DFT results

GaScAlInN<sub>4</sub> (Cm) / DFT (PBE) / ⟨d<sub>NN</sub>⟩ (Ga site, 6-fold coordination) 2.163 angstrom
Si<sub>2</sub>GeO<sub>6</sub> (C2), biaxially strained by -1.5% in the (001) plane / DFT (PBE) (remark: doubtful) / harmonic average of the effective mass of holes over crystal directions 3.702 mₑ
WMoS<sub>3</sub>Se (R3m) / rev-vdW-DF2 / harmonic average of the effective mass of holes over crystal directions 0.794 mₑ
Ba<sub>2</sub>ZrTiO<sub>6</sub> (Pmm2) / DFT (PBE) (remark: doubtful: it includes the strain energy of another functional's geometry) / formation energy per atom -3.2 eV atom⁻¹
Al3P2As (Imm2) / DFT (PBE) (remark: doubtful) / m<sub>e</sub>* 0.32 mₑ
GaAl<sub>2</sub>N<sub>3</sub> (P3m1), ordered P3m1 structure with 33% unlike-atom pairs / r2SCAN meta-GGA / theoretical E<sub>g</sub>^dir 3.808 eV [observed: GaAl2N3 (alloy, P63mc): band gap = 4.87 eV (film, optical transmittance and reflectance)]
InAl2P2As (Imm2) / PET-MAD-S 1.6 (machine-learned potential) / average volume per atom 23 Å^3/atom
GaAl<sub>2</sub>InO<sub>6</sub> (Cm), biaxially strained by -1% in the (001) plane / DFT (PBE) / average volume per atom 11 Å^3/atom
α-CuInSe<sub>2</sub>, biaxially strained by -1.5% in the (001) plane / r2SCAN meta-GGA / strain-induced change in total energy 2.299 meV/atom / average in-plane stress (tensile positive) -1.012 GPa
Al<sub>2</sub>GaAs<sub>3</sub> (I-4m2) / DFT-LDA / theoretical E<sub>g</sub>^dir 1.253 eV
ScGaO<sub>3</sub> (Cm) / DFT (PBEsol) / Ga-site bond distance averaged over the first neighbor shell 1.975 angstrom
HfZr<sub>2</sub>SnO<sub>8</sub> (Amm2), shear strain of +4.5% between the [001] and [100] directions / DFT (PBEsol) / average nearest-neighbor distance ⟨d<sub>NN</sub>⟩ 2.045 angstrom / minimum first-shell distance around Sn 2.051 angstrom / maximum distance from Sn to its first-shell neighbors 2.071 angstrom
cubic AlP / PBE+D3(BJ) / average volume per atom 20 Å^3/atom
Cu3Ni (I4/mmm), -2% uniaxial strain along [100] / PET-MAD-S 1.6 (machine-learned potential) / strain-induced change in total energy 1.192 meV/atom / applied uniaxial stress (σ > 0 for tension) -1.666 GPa
TaAs (P6<sub>3</sub>/mmc) / revPBE / density of states N(E) averaged over approximately E<sub>F</sub> ± 0.2 eV 0.322 states/eV per atom
LuTaO<sub>4</sub> (P-4m2) / MACE-MPA-0+D3(BJ) (machine-learned potential) / minimum optical phonon frequency ω<sub>min</sub> at the Γ point (imaginary modes negative) -91.90 cm^-1